First-principles data

Ag₂CdSnTe₄ in I4̄2m by PET-OMat-S (machine-learned potential) → volume 34.9 Å³/atom
ScZrV₂As₂ in I4mm by r2SCAN+SOC → volume 16.5 Å³/atom
CrRh₂ in P6₃/mmc by hybrid DFT (HSE06) → volume 12.8 Å³/atom
YScAg₄ in C2/m, +1% biaxial strain parallel to (010) by SevenNet-0 (machine-learned potential) → volume 20.7 Å³/atom
NaAg₃ZrS₄ in P4̄3m by DFT-LDA → volume 23.2 Å³/atom
Cs₃H₂F in Fmmm by DFT (r2SCAN) → volume 30.0 Å³/atom
InAlP2 in P3m1, -2.25% uniaxial strain along [0001] by DFT (PBEsol) → volume 22.5 Å³/atom
Al3GaP2AsSb in Pmm2 by PBEsol+D3(BJ)-ATM+SOC → volume 22.4 Å³/atom
W₃TiC₄ in Pmm2 by DFT (PBEsol) → volume 10.3 Å³/atom
PdCu4 in I4/m, +1.5% uniaxial strain along [001] by r2SCAN+SOC → volume 12.2 Å³/atom; vs experimental value: unstrained PdCu4 (P42/m): volume 12.44 Å³/atom (diffraction)
Na₂MgSbH in P4/mmm by DFT-LDA → volume 18.3 Å³/atom
ordered In₀.₂Ga₀.₈Sb₀.₄P₀.₆ in Cm by DFT (PBEsol) → volume 24.2 Å³/atom
SbAsV₂O₈ in P2 by DFT (PBEsol) → volume 16.2 Å³/atom
Ti₂Co in I4/mcm by MACE-MPA-0 (machine-learned potential) → volume 14.7 Å³/atom; vs experimental value: Ti2Co (Fd-3m): volume 12.70 Å³/atom (diffraction)
GaAl₂N₃ in I4̄m2, under 6 GPa pressure by PET-OMat-S (machine-learned potential) → volume 10.7 Å³/atom
Mg3S2Se in Immm by DFT (PBEsol) → volume 18.3 Å³/atom